First-principles data

r2SCAN predicts that ordered InAs0.5Sb0.5 [P-4m2] (-0.75% biaxial strain in the (100) plane) has a c-axis length of 6.291 Å, a mass density of 5.616 g/cc, an avg. NN distance rNN of 2.705 Å, a minimum distance from As to its nearest neighbors of 2.671 Å, a maximum distance from As to its first-shell neighbors of 2.680 Å and an out-of-plane strain normal to (100) of 0.562 %.
PBE predicts that CaCdGeP2 [P63mc] (-2% uniaxial strain along [11-20]) has a strain-induced change in total energy of 2.381 meV per atom and a uniaxial stress (tension positive) of -1.550 GPa.
In the lab, ZrO2 (P21/c) shows a volume of 11.73 Å³/atom (298 K, diffraction). r2SCAN gives ZrO2 [C2/m] a mean atomic volume of 14.9 Å3/atom.
LDA gives MoH [P42/mmc] (on the lattice of TiH) a N(E) within ~0.2 eV of EF of 0.665 states/eV per atom and an average band velocity magnitude at EF of 4.404 10⁵ m/s.
LDA predicts that Ga2AsBi [P-4m2] (remark: doubtful) has an average band velocity magnitude at EF of 9.041 10⁵ m/s.
r2SCAN predicts that CaMg4Y [P-6m2] (-0.8% biaxial strain in the (0001) plane) has a N(E) within ~0.4 eV of EF of 0.716 states/eV per atom.
PET-OMat-S (machine-learned potential) predicts that Ba3Cu2As4 [C2/m] (remark: without LO-TO splitting) has a top zone-centre optical mode of 229 cm^-1.
MACE-MPA-0 (machine-learned potential) gives Co2Ni5Al7 [P2/m] a G_VRH of 79.84 GPa and a VRH-averaged elastic modulus E of 207.9 GPa.
SevenNet-l3i5+D3(BJ) (machine-learned potential) gives CuP2 [P2_1/c] (-0.5% biaxial strain in the (010) plane) a strain-induced change in total energy of 0.279 meV per atom and an average in-plane stress (tensile positive) of -0.611 GPa.
PBE predicts that HfNbC2 [P4/mmm] (-0.8% biaxial strain in the (100) plane) (remark: without LO-TO splitting) has a top zone-centre optical mode of 632 cm^-1.
r2SCAN gives ordered Ba0.5Sr0.5RuO3 [Pmma] (Pmma order with 33% unlike pairs) (remark: doubtful: it includes the strain energy of another functional's geometry) a formation energy of -2.03 eV per atom.
LDA predicts that HfSi2N4 [R3m] (on the lattice of GeSi2N4) has a calculated minimum vertical band gap of 2.302 eV.
PBE predicts that Hf3CoRu2B3 [Amm2] (-1% biaxial strain in the (100) plane) has a N(E) within ~0.2 eV of EF of 0.296 states/eV per atom.
PBE predicts that HfMoN2 [P-6m2] has a mean atomic volume of 10.9 Å3/atom.
revTPSS gives MgCd2ZnO4 [Pm] (+1.6% biaxial strain in the (100) plane) a me* of 0.14 m_e.
LDA (VWN) gives MnCo [P-6m2] (-3% uniaxial strain along [0001]) a N(E) within ~0.2 eV of EF of 1.241 states/eV per atom and an average band velocity magnitude at EF of 3.242 10⁵ m/s.
PET-OMat-S+D3(BJ) (machine-learned potential) gives AlB7N8 [Cmm2] (-1% uniaxial strain along [001]) a mean atomic volume of 9.2 Å3/atom.
HSE06@PBE predicts that ordered W0.5Mo0.5O3 [P4/n] (+1% biaxial strain in the (001) plane) has a calculated minimum vertical band gap of 1.867 eV.
LDA gives ScBN2 [P-6m2] (on the lattice of AlBN2) a N(E) within ~0.2 eV of EF of 0.424 states/eV per atom and an average band velocity magnitude at EF of 2.579 10⁵ m/s.
PET-OMat-S (machine-learned potential) gives GaAlSb2 [P3m1] (-4.5% biaxial strain in the (11-20) plane) a lowest ω_opt(Γ) (< 0 if imaginary) of 35.80 cm^-1.
PET-MAD-S 1.6 (machine-learned potential) predicts that Cs2FBr [P4/mmm] (remark: without LO-TO splitting) has a top zone-centre optical mode of 119 cm^-1.
As measured, InAs (P63mc) has a highest zone-centre phonon of 217.2 cm⁻¹ (nanostructure, 78 K, Raman scattering). GFN1-xTB (tight binding) gives WZ InAs (-2% biaxial strain in the (0001) plane) (remark: without LO-TO splitting) a top zone-centre optical mode of 241 cm^-1.
r2SCAN predicts that CdZn2S3 [P3m1] (-1.2% uniaxial strain along [1-100]) has a hole effective mass (harmonic mean over directions) of 0.579 m_e, a strain-induced change in total energy of 0.761 meV per atom and a uniaxial stress (tension positive) of -0.888 GPa.
WC predicts that Co3ZnF8 [P2/m] (+3% uniaxial strain along [010], other dimensions held) has a total magnetic moment per atom of 0.75 Bohr magnetons per atom.